| Compound | Space group | Case | Functional | Remark | Result | observed |
|---|---|---|---|---|---|---|
| Xe | Fmmm | - | vdW-DF3-opt2 | - | theoretical VBM–CBM gap 5.7 eV | Xe (Fm-3m): band gap 9.3 eV (6 K, Wannier fit to the exciton series in reflectivity) |
| tetragonal ScCoC | P4_2/mmc | spins ferromagnetic | WC | doubtful: it includes the strain energy of another functional's geometry | formation enthalpy -0.4 eV/atom | - |
| β-CsSnBr3 | - | - | revM11 | - | theoretical VBM–CBM gap 5.7 eV | - |
| Ca3Zn2Ga | P-3m1 | - | WC | - | N(E) within ~0.4 eV of E_F 0.567 states/eV per atom | - |